DFT results

[PET-MAD-S 1.6 (machine-learned potential)] ordered PdSe0.5Te0.5 (space group P-6m2), (0001) biaxial strain, ε = -1% (remark: without LO-TO splitting): ω_max(Γ) = 154 1/cm
[DFT (PBE)] beta-brass (CuZn) (space group Pm-3m) (remark: without LO-TO splitting): ω_max(Γ) = 209 1/cm
[PBE+D3(BJ)] wurtzite GaAs (space group P63mc), -2.4% biaxial strain in the (0001) plane (remark: without LO-TO splitting): ω_max(Γ) = 283 1/cm; vs experiment: GaAs (P63mc): highest zone-centre phonon 267 cm⁻¹ (nanostructure, Raman scattering at room temperature)
[PET-MAD-S 1.6 (machine-learned potential)] TiAl3 (space group I4/mmm), fixed VAl3 cell (remark: without LO-TO splitting): ω_max(Γ) = 398 1/cm
[PET-OMat-S (machine-learned potential)] In6GaSbAs6 (space group R3m) (remark: without LO-TO splitting): ω_max(Γ) = 234 1/cm
[DFT (PBEsol)] coesite (SiO2), (001) biaxial strain, ε = -3% (remark: without LO-TO splitting): ω_max(Γ) = 1260 1/cm; vs experiment: unstrained SiO2 (P42/mnm): highest zone-centre phonon 966.2 cm⁻¹ (Raman)
[DFT (PBE)] AlNbO4 (space group P-4m2) (remark: without LO-TO splitting): ω_max(Γ) = 725 1/cm
[TPSS] SnS2, sheet, +3% biaxial strain in its plane (remark: without LO-TO splitting): ω_max(Γ) = 336 1/cm
[DFT (PBE)] TaSe2, 2D form, +1% in-plane biaxial strain (remark: without LO-TO splitting): ω_max(Γ) = 242 1/cm
[rigid-ion Morse (force field)] BaSr2Zr3O9 (space group P-3m1) (remark: without LO-TO splitting): ω_max(Γ) = 947 1/cm
[MACE-MPA-0 (machine-learned potential)] Ca3TiO5 (space group I4/mcm) (remark: without LO-TO splitting): ω_max(Γ) = 809 1/cm
[DFT (PBE)] ordered Mg0.5Cd0.5Te (space group R3m) (remark: without LO-TO splitting): ω_max(Γ) = 239 1/cm
[PET-MAD-S 1.6 (machine-learned potential)] Ge2SiC (space group Pmm2), ε = +2% along [010], all other strain components zero (remark: doubtful: it relaxed to a cell whose proportions differ from the given one's by over 8%; without LO-TO splitting): ω_max(Γ) = 649 1/cm
[DFT (PBE)] SrMg2As2 (space group P-3m1) (remark: without LO-TO splitting): ω_max(Γ) = 262 1/cm
[DFT (PBE)] TiMoCoAl (space group Pmmm), (010) biaxial strain, ε = +3% (remark: without LO-TO splitting): ω_max(Γ) = 345 1/cm
[DFT (PBE)] AlAs (remark: without LO-TO splitting): ω_max(Γ) = 346 1/cm; vs experiment: highest zone-centre phonon 363 cm⁻¹ (zinc blende, Raman)
[PET-OMat-S (machine-learned potential)] Li4AuInPb2 (space group R-3m) (remark: without LO-TO splitting): ω_max(Γ) = 313 1/cm
[MACE-MPA-0 (machine-learned potential)] MgZn3S2Se2 (space group P3m1), -0.75% strain applied along the [0001] axis (remark: without LO-TO splitting): ω_max(Γ) = 349 1/cm
[GFN1-xTB (tight binding)] WMoS2Se2 (space group P-6m2) (remark: without LO-TO splitting): ω_max(Γ) = 436 1/cm
[PET-OMAD-S (machine-learned potential)] Ta4HfC5 (space group C2/m) (remark: without LO-TO splitting): ω_max(Γ) = 674 1/cm
[optB88-vdW] WSnS4 (space group P-6m2) (remark: without LO-TO splitting): ω_max(Γ) = 399 1/cm
[DFT (PBE)] ZnTe, (001) biaxial strain, ε_∥ = +3.6%, ε_⊥ = 0 (remark: without LO-TO splitting): ω_max(Γ) = 149 1/cm; vs experiment: unstrained ZnTe (zinc blende, F-43m): highest zone-centre phonon 177 cm⁻¹ (single crystal, 300 K, off-resonance Raman)
[DFT (PBE)] WTe2, 2D form, +1.6% in-plane biaxial strain (remark: without LO-TO splitting): ω_max(Γ) = 237 1/cm
[PET-MAD-S 1.6 (machine-learned potential)] ordered Ta0.5Nb0.5C (space group P-6) (remark: without LO-TO splitting): ω_max(Γ) = 796 1/cm